Crystal & Symmetry & Case & Theory & Remark & Result & observed \\
\hline
Au2N2C2SO & Pm & +3% biaxial (001) strain at constant perpendicular cell length & r2SCAN+D3(BJ) & - & strain energy per atom 2.841 meV/atom; mean in-plane stress (negative in compression) 0.786 GPa & - \\
HP3-silicon(IV) sulfide & - & -0.8% (001) biaxial strain & r²SCAN & - & ε⊥ (normal to the (001) plane) 0.829 % & - \\
CsTiO6Cl & P312 & +2.4% (0001) biaxial strain & r2SCAN+D3(BJ)-ATM & - & εs 13.5 & - \\
AuZn2AlTe4 & I-42m & - & LDA & doubtful & mean high-frequency relative permittivity 11.71; static refractive index n(0) averaged over directions 3.423 & - \\
AlB2N3 & Cmc21 & +2% (001) biaxial strain & PET-OMat-S (machine-learned potential) & - & Tr(κL)/3 at room temperature 69.08 W/(m K); directionally averaged lattice thermal conductivity at room temperature without isotope scattering 71.72 W/(m K) & - \\
Cs2GeCl5Br & I4mm & - & PBEsol+D3 & - & atomic volume 28.2 Å^3/atom & - \\
Hf3Si2 & P4/mbm & -1% biaxial strain in the (110) plane & r²SCAN & - & mean density of states in a window of roughly ±0.2 eV centred on EF 0.643 states/eV per atom; strain energy per atom 3.294 meV/atom; mean in-plane stress (negative in compression) -2.947 GPa & - \\
InGa2P3 & I-4m2 & pressure: 8 GPa & HSE & - & calculated band gap Eg 2.10 eV & - \\
wurtzite gallium monophosphide & P63mc & -1.5% (11-20) biaxial strain & GGA-PBEsol & - & calculated direct band gap 1.143 eV & GaP (wurtzite, P63mc): band gap 2.13 eV (nanostructure, 4 K) \\
Cd3Se2Te & C2 & - & r²SCAN & - & formation energy -0.59 eV atom⁻¹ & - \\
In2SnS5 & P1 & fixed In2SnSe5 cell & GGA-PBEsol & - & lowest optical-branch frequency at the BZ center (negative for an imaginary mode) 40.40 cm⁻¹ & - \\
La6Al2O & Fm-3m & - & r²SCAN & - & mean density of states in a window of roughly ±0.2 eV centred on EF 0.911 states/eV per atom & - \\
Li2O (dilithium oxide) & Fm-3m & uniaxial strain ∥ [001]: +0.5% & r²SCAN & - & atomic volume 8.0 Å^3/atom & unstrained Li2O (Fm-3m): volume 8.22 Å³/atom (diffraction) \\
Ba2SrCa7Cd2 & I4mm & - & PET-OMat-S (machine-learned potential) & without LO-TO splitting & highest Γ-point phonon frequency 151 cm⁻¹ & - \\
Sc2Ge & P-3m1 & - & rVV10 & - & elastic constant C44 10.76 GPa & - \\
CuAl5O8 & F-43m & - & MACE-MPA-0 (machine-learned potential) & - & atomic volume 9.6 Å^3/atom & - \\